NbOTe, two-dimensional structure, on the lattice of NbOSe
functional: DFT (PBEsol)
near-Fermi-level density of states (DOS, window half-width ≈ 0.2 eV): 1.122 states/eV per atom

Hg₄SSeTe₂ [Pmm2, #25]
functional: DFT (PBE)
remark: doubtful
ΔH_f: 0.0 eV/atom

W [Im-3m, #229]
functional: DFT (PBEsol)
near-Fermi-level density of states (DOS, window half-width ≈ 0.2 eV): 0.456 states/eV per atom
average band velocity magnitude at E_F: 8.238 10⁵ m/s
G_Hill: 156.7 GPa
isotropic Young's modulus in the Voigt–Reuss–Hill (VRH) scheme: 404.8 GPa
elastic modulus C11: 544.0 GPa
elastic modulus C12: 214.1 GPa
expt.: shear modulus = 160 GPa (isotropic-solid value), Young's modulus = 411 GPa (fiber), C11 = 501 GPa (bcc, single crystal, 298 K), C12 = 204 GPa (bcc, 298 K)

gallium aluminum arsenide Ga₃AlAs₄ [Pmm2, #25], +1% uniaxial strain along [100]
functional: DFT (PBEsol)
E(ε) − E(0): 0.737 meV/atom
uniaxial stress (tension positive): 1.088 GPa

tantalum oxide Ta₂O₅ [Pbam, #55], +1.12% shear strain between [010] and [100]
functional: DFT (PBE)
electron effective mass m*: 0.71 m_e

intermetallic Ba₂AgAuBi₂ [P-6m2, #187]
functional: DFT-LDA
compression modulus: 47 GPa

manganese hafnium titanium oxide Mn₂HfTiO₆ [R3, #146]
functional: DFT (PBEsol)
electron effective mass m*: 1.53 m_e

magnesium cadmium zinc oxide MgCd₄Zn₃O₈ [Pm, #6], +1.2% uniaxial strain along [001]
functional: revTPSS
remark: doubtful: the gap is so narrow that the bands may be inverted
electron effective mass m*: 0.07 m_e

Pt2Pd3Ge2Si3 [P3m1], at 5 GPa
functional: r2SCAN meta-GGA
(V − V_0)/V_0: -3.708 %

gadolinium gallium aluminum oxide GdGa₂AlO₆ [Cm, #8]
functional: MACE-MPA-0 (machine-learned potential)
ΔH_f: -2.6 eV/atom

magnesium zinc selenide Mg₃ZnSe₄ [P4/mmm, #123]
functional: DFT-LDA
elastic modulus C33: 138.3 GPa
elastic modulus C44: 45.66 GPa
ν_H: 0.235
v_L (polycrystal): 5.274 km/s
shear sound speed (polycrystalline): 3.105 km/s
Debye temperature from elastic wave velocities: 382.5 K

indium sulfide In₂S₃ [R-3m, #166], -1.5% biaxial strain in the (0001) plane
functional: PBE+D3(BJ)
wavenumber of the lowest-lying optical phonon at the Brillouin zone centre (negative if imaginary): -69.61 cm-1

intermetallic TiIrAl₂ [I4/mmm, #139]
functional: DFT (PBE)
near-Fermi-level density of states (DOS, window half-width ≈ 0.2 eV): 0.779 states/eV per atom
average band velocity magnitude at E_F: 2.750 10⁵ m/s
spin polarisation of the electronic states near the Fermi level: 78.65 %
largest local spin magnetic moment μ_spin: 0.911 μ_B

GeBiSbTe₄ [I-4m2, #119]
functional: DFT-LDA
remark: without LO-TO splitting
top zone-centre optical mode: 111 cm-1

CdHg3Cl8 [P-42m]
functional: PET-OMat-S+D3(BJ) (machine-learned potential)
ΔH_f: -0.9 eV/atom

Na4SSe [P4/mmm]
functional: PBE0@PBE
theoretical direct gap E_g,dir: 3.883 eV

WMn [Pm-3m]
functional: r2SCAN meta-GGA
remark: not the ground state; doubtful: it includes the strain energy of another functional's geometry
relative total energy (Cmmm phase taken as zero): 50.12 meV/atom

strontium hafnium niobium oxide Sr₂HfNbO₆ [P4/mmm, #123]
functional: DFT (PBE)
volume per atom: 14 Å3/atom

indium bismuth telluride InBiTe [P3m1, #156]
functional: PET-OMAD-S (machine-learned potential)
compression modulus: 41 GPa

Sc3Ga2N5 [I4/mmm]
functional: DFT (PBEsol)
ρ_calc: 5.412 g/cc
average distance from each atom to its closest neighbor: 2.090 Å
a: 3.137 Å
cell parameter along the c axis: 21.48 Å
mean Ga-site bond distance (CN = 6): 2.163 Å

tungsten molybdenum tantalum nitride W₂MoTaN₄ [P3m1, #156], -1.2% uniaxial strain along [1-100]
functional: DFT (PBEsol)
average lateral strain: 0.313 %

intermetallic Fe₆PtPd₅ [P4/mmm, #123]
functional: DFT (PBE)
volume per atom: 14 Å3/atom

intermetallic IrRhCo₂ [R-3m, #166]
functional: MACE-MPA-0 (machine-learned potential)
volume per atom: 13 Å3/atom

intermetallic AuAg₃ [Cmmm, #65], +3% uniaxial strain along [001]
functional: rSCAN
near-Fermi-level density of states (DOS, window half-width ≈ 0.2 eV): 0.265 states/eV per atom

intermetallic Ta₃Re₇ [P3m1, #156]
functional: DFT (PBEsol)
ΔH_f: 0.1 eV/atom

AsMn2SbO6 [R3m], +3% biaxial strain in the (0001) plane
functional: DFT (PBE)
remark: doubtful
E(ε) − E(0): 15.71 meV/atom

Cr2MoO9 [Cmmm]
functional: PET-MAD-S 1.6 (machine-learned potential)
G_Hill: 108.7 GPa
isotropic Young's modulus in the Voigt–Reuss–Hill (VRH) scheme: 269.7 GPa

Si₃Ge₅ [P-43m, #215]
functional: PBE0@PBE
theoretical direct gap E_g,dir: 1.659 eV

titanium vanadium oxide TiVO₄ [Cmmm, #65]
functional: DFT (PBE)
ΔH_f: -2.7 eV/atom

titanium vanadium molybdenum silicide TiVMoSi₆ [P2, #3]
functional: r2SCAN meta-GGA
ΔH_f: -0.5 eV/atom

ZrSi₂N₄ [Pm, #6]
functional: DFT-LDA
remark: doubtful: it includes the strain energy of another functional's geometry
ΔH_f: -1.5 eV/atom

lanthanum aluminum oxide LaAlO₃ [R-3, #148], at 4.5 GPa
functional: PET-MAD-S 1.6+D3(BJ) (machine-learned potential)
volume per atom: 12 Å3/atom
expt.: LaAlO3 (Pm-3m) at ambient pressure: volume = 11.08 Å³/atom (diffraction)